First-principles data

## Ba2HfZrO6 (P4/mmm), +4.5% uniaxial strain along [100]
r2SCAN results
computed band gap Eg: 3.51 eV

## LaMnFeGe₂ (I4̄m2, no. 119), uniaxial [110] strain of +1.5%
RPBE results
remark: doubtful
magnetic moment per atom: 0.46 μB per atom

## LiBiSeTe (Pmn2₁, no. 31), uniaxial [001] strain of +2%
PBEsol results
unit cell dimension a: 4.423 Å
b: 11.53 Å
lattice parameter c: 4.257 Å
volumetric mass density: 6.462 g cm⁻³
average nearest-neighbor distance: 2.699 Å
distance from bismuth to the closest atom in its first coordination shell: 2.786 Å

## MgPbO₂ (P4mm, no. 99), under an applied pressure of 3 GPa
PET-MAD-S 1.6 (machine-learned potential) results
remark: doubtful: it relaxed to a cell whose proportions differ from the given one's by over 8%
V/N: 16.2 Å^3/atom

## WSSe, two-dimensional (2D) nanosheet, uniaxial strain of +0.75% parallel to the shortest primitive vector
HSE06 results
remark: doubtful
electron affinity: 3.15 eV

## ScAl3N4 (P-43m), on the lattice of GaAl3N4
PBE results
remark: without LO-TO splitting
highest phonon wavenumber at q = 0 (without LO–TO splitting): 740 1/cm

## 1T-tin(IV) selenide (P3̄m1, no. 164), +1.5% strain along the [11̄00] axis, no transverse cell relaxation
PBE+D3(BJ) results
computed band gap Eg: 0.30 eV
lab value: unstrained SnSe2 (1T layered hexagonal (trigonal), P-3m1): band gap = 1.21 eV (77.6 K, scanning tunneling spectroscopy)

## HNiS2 (Cmcm)
r2SCAN results
D(E) averaged from about 0.2 eV below to about 0.2 eV above EF: 0.233 states/eV per atom

## Ru5Si3 (P63/mcm), on the lattice of Fe5Si3
PBEsol results
computed band gap Eg: 0.00 eV

## WHf₂SiO₈ (P3m1, no. 156), under an applied pressure of 2 GPa
PBEsol results
V/N: 25.0 Å^3/atom

## ordered TiS₀.₅Se₁.₅ (P3m1, no. 156)
LDA results
remark: doubtful
D(E) averaged from about 0.2 eV below to about 0.2 eV above EF: 0.336 states/eV per atom

## FeZn (Pm3̄m, no. 221)
PET-OMat-S (machine-learned potential) results
V/N: 12.7 Å^3/atom